Calculated properties

Cs₂AgFeCl₆ (cesium silver iron chloride) (Fm3̄m), (110) face, 14.3 Å thin film
functional: AM05
remark: not the ground state; doubtful: the gap is so narrow that the bands may be crossed or inverted
computed band gap: 0.08 eV
experiment: bulk Cs2AgFeCl6 (cubic double perovskite, Fm-3m): band gap = 1.6 eV (UV-Vis diffuse reflectance)

(100) NiCo₂W surface (I4̄m2), 3.5 Å thin film
functional: HSE12s
computed band gap: 0.00 eV

Ag₂Zn₃MgF₁₀ (Cm)
functional: HSE06
computed band gap: 3.68 eV

FeTa₅ (P4/mmm)
functional: MS-B86bl
computed band gap: 0.00 eV

(112̄0) Cd₃Mg₂Se₃Te₂ surface (R3m), 6.6 Å thin film
functional: HISS
computed band gap: 2.85 eV

(101̄0) IrRu₂O₆ surface (P3̄m1), 11.9 Å thin film
functional: HSE06
remark: doubtful
computed band gap: 0.23 eV

Zr₄SO₃H₄Br₄ (R3m)
functional: evGW@r2SCAN
computed band gap: 4.72 eV

(100) Zn₂AgMg surface (I4̄m2), 4.1 Å thin film
functional: HSE06
computed band gap: 0.00 eV